B2 KH, -2.4% biaxial strain in the (001) plane | r2SCAN+D4 (remark: without LO-TO splitting) | highest-frequency Γ mode without LO–TO splitting 497 cm-1
Ca4Se2BrCl3 (Cm) | r2SCAN (remark: without LO-TO splitting) | highest-frequency Γ mode without LO–TO splitting 270 cm-1
Cu1 Ga1 V4 (Cmmm, no. 65) | MACE-MPA-0 (machine-learned potential) (remark: without LO-TO splitting) | highest-frequency Γ mode without LO–TO splitting 256 cm-1
Lu2 S3 (Fddd, no. 70), on the lattice of Y2S3 | PBEsol (remark: without LO-TO splitting) | highest-frequency Γ mode without LO–TO splitting 296 cm-1 [expt.: Lu2 S3 (R-3c): highest zone-centre phonon 312 cm⁻¹ (doped, highest Raman peak)]
H1 I2 Rb1 (C2/c, no. 15) | r2SCAN+rVV10 (remark: without LO-TO splitting) | highest-frequency Γ mode without LO–TO splitting 859 cm-1
MgZrIrIn (F-43m) | LDA (remark: without LO-TO splitting) | highest-frequency Γ mode without LO–TO splitting 301 cm-1
WAl5 (R32) | PET-MAD-S 1.6 (machine-learned potential) (remark: without LO-TO splitting) | highest-frequency Γ mode without LO–TO splitting 394 cm-1
Be2 Hg2 S1 Te3 (Pmm2, no. 25) | HSE06 (remark: without LO-TO splitting) | highest-frequency Γ mode without LO–TO splitting 495 cm-1
Ba2CN2Br2 (C2/m), -1.5% biaxial strain in the (001) plane, other dimensions held | r2SCAN (remark: without LO-TO splitting) | highest-frequency Γ mode without LO–TO splitting 2015 cm-1
Mg1 O2 Zn1 (P4/mmm, no. 123), +1.5% uniaxial strain along [110] | PBEsol (remark: without LO-TO splitting) | highest-frequency Γ mode without LO–TO splitting 504 cm-1
L12 TiAl3 (Pm-3m, no. 221) | vdW-DF3-opt2 (remark: without LO-TO splitting) | highest-frequency Γ mode without LO–TO splitting 347 cm-1
Ga1 N1 (R3m, no. 160), +1.6% biaxial strain in the (0001) plane | r2SCAN+D4 (remark: without LO-TO splitting) | highest-frequency Γ mode without LO–TO splitting 719 cm-1 [expt.: unstrained Ga1 N1 (F-43m): highest zone-centre phonon 552 cm⁻¹]
Ag1 Rb1 S4 Sc2 (P-6m2, no. 187) | PBEsol (remark: without LO-TO splitting) | highest-frequency Γ mode without LO–TO splitting 361 cm-1
Au1 H2 K1 (Immm, no. 71) | r2SCAN (remark: without LO-TO splitting) | highest-frequency Γ mode without LO–TO splitting 1289 cm-1
RbPtO6Br (P312) | r2SCAN (remark: without LO-TO splitting) | highest-frequency Γ mode without LO–TO splitting 684 cm-1
In1 Sb1 Se1 Te2 (C2/m, no. 12), +2% uniaxial strain along [010] | rVV10 (remark: without LO-TO splitting) | highest-frequency Γ mode without LO–TO splitting 163 cm-1
Na2H2S (C2/c) | r2SCAN (remark: without LO-TO splitting) | highest-frequency Γ mode without LO–TO splitting 4204 cm-1
RbGaH4 (F-43m), +1% biaxial strain in the (111) plane, other dimensions held | PBEsol (remark: without LO-TO splitting) | highest-frequency Γ mode without LO–TO splitting 1790 cm-1
In1 S1 (Pnnm, no. 58), -1% biaxial strain in the (100) plane | r2SCAN (remark: without LO-TO splitting) | highest-frequency Γ mode without LO–TO splitting 343 cm-1 [expt.: unstrained In1 S1 (Pnnm): highest zone-centre phonon 317.6 cm⁻¹ (single crystal, 300 K, Raman scattering)]
scheelite-type PbWO4, started as I41/a | PBEsol (remark: without LO-TO splitting) | highest-frequency Γ mode without LO–TO splitting 899 cm-1 [expt.: highest zone-centre phonon 905 cm⁻¹ (scheelite, Ag W-O stretch, Raman)]
B2 Ge1 Nb4 Sn1 (P-6m2, no. 187) | PET-MAD-S 1.6 (machine-learned potential) (remark: without LO-TO splitting) | highest-frequency Γ mode without LO–TO splitting 631 cm-1
Ru5 Si4 W1 (P4/mmm, no. 123) | PET-MAD-S 1.6 (machine-learned potential) (remark: without LO-TO splitting) | highest-frequency Γ mode without LO–TO splitting 440 cm-1
TiMo2TaSi4 (Pmm2) | PBEsol (remark: without LO-TO splitting) | highest-frequency Γ mode without LO–TO splitting 421 cm-1
F6 Ga1 In1 Mn1 (P312, no. 149), -1.5% biaxial strain in the (0001) plane | HSE06 (remark: without LO-TO splitting) | highest-frequency Γ mode without LO–TO splitting 513 cm-1
Bi6 Ca4 O13 (Amm2, no. 38) | HSE06 (remark: without LO-TO splitting) | highest-frequency Γ mode without LO–TO splitting 686 cm-1
Nb5 Pt2 Ta3 (Amm2, no. 38), +3.6% shear strain between [010] and [100] | PBEsol (remark: without LO-TO splitting) | highest-frequency Γ mode without LO–TO splitting 236 cm-1
Mo2 Si2 Ti1 Zr1 (I4mm, no. 107), on the lattice of TiZrTa2Si2 | r2SCAN (remark: without LO-TO splitting) | highest-frequency Γ mode without LO–TO splitting 349 cm-1
O2 S2 Sb4 Se1 Te1 (Cm, no. 8), +1% uniaxial strain along [010] | rVV10 (remark: without LO-TO splitting) | highest-frequency Γ mode without LO–TO splitting 532 cm-1
Al1 Cd3 O6 Sc1 (R3m, no. 160) | r2SCAN (remark: without LO-TO splitting) | highest-frequency Γ mode without LO–TO splitting 718 cm-1
Ag2 Cu1 Pt3 (P-3m1, no. 164), -1% uniaxial strain along [11-20] | PET-MAD-S 1.6 (machine-learned potential) (remark: without LO-TO splitting) | highest-frequency Γ mode without LO–TO splitting 236 cm-1
Ba2CoO3 (Immm) | r2SCAN (remark: without LO-TO splitting) | highest-frequency Γ mode without LO–TO splitting 481 cm-1
Cd1 Ge1 Li2 S2 Se2 (C2, no. 5) | PBEsol (remark: without LO-TO splitting) | highest-frequency Γ mode without LO–TO splitting 395 cm-1